First-principles data

TiNb4CN4 (space group C2/m), +3% uniaxial strain along [100] / PET-OMat-S (machine-learned potential) / elastic strain energy 7.812 meV per atom / uniaxial normal stress (compression negative) 7.723 GPa
CdHgZnS₃ (cadmium mercury zinc sulfide) (space group P3m1) / PBE+D3(BJ) / elastic stiffness coefficient c33 108.3 GPa / elastic stiffness coefficient c44 15.75 GPa / Poisson's ratio ν_H in the Hill approximation 0.367 / speed of sound (longitudinal, polycrystalline) 3.958 km/s / shear sound speed (polycrystalline) 1.812 km/s / elastic Debye temperature θ_D 211.2 K
PtPdTe₂S₂ (space group Pm) / r²SCAN+D3(BJ) / volume per atom 21.1 Å^3/atom
B2 NiAl (space group Pm-3m), +3.6% uniaxial strain along [001], other dimensions held / PBE / lowest zone-center optical phonon frequency (negative if imaginary) 276.8 cm-1
α-LiFeO2-type lithium indium oxide, ε_biax = +3% in the (001) plane / r²SCAN+rVV10 (remark: doubtful) / hole conductivity effective mass (directional harmonic mean) 1.358 m₀
Pb₂HgS₂Te (space group P3m1) / PBEsol / lowest zone-center optical phonon frequency (negative if imaginary) 27.93 cm-1
TiBiFe₂O₆ (titanium bismuth iron oxide) (space group R3), pressurized to 3 GPa / HSE06 / largest single-site spin moment (m_max) 4.125 μ_B
ZnTiCO (space group R3m), ε_biax = +0.5% in the (10-10) plane / PET-OMat-S (machine-learned potential) / lowest zone-center optical phonon frequency (negative if imaginary) 132.4 cm-1
W-Mo compound WMo₂ (space group Fmmm), +2% strain applied along the [010] axis / MACE-MPA-0 (machine-learned potential) / volume per atom 15.9 Å^3/atom
CdI2-type cobalt(II) bromide / LDA / net magnetization 1.00 μB/atom
In₆O (indium oxide) (space group R-3m) / PBEsol / density of states N(E) averaged over approximately E_F ± 0.4 eV 0.396 states/eV per atom
antimony telluride (Sb₂Te₃) (space group R-3m), ε_biax = +2% in the (0001) plane / SevenNet-0+D3(BJ) (machine-learned potential) (remark: without LO-TO splitting) / top zone-centre optical mode 163 cm-1; vs experiment: unstrained Sb2Te3 (R-3m): highest zone-centre phonon 166.4 cm⁻¹ (Raman)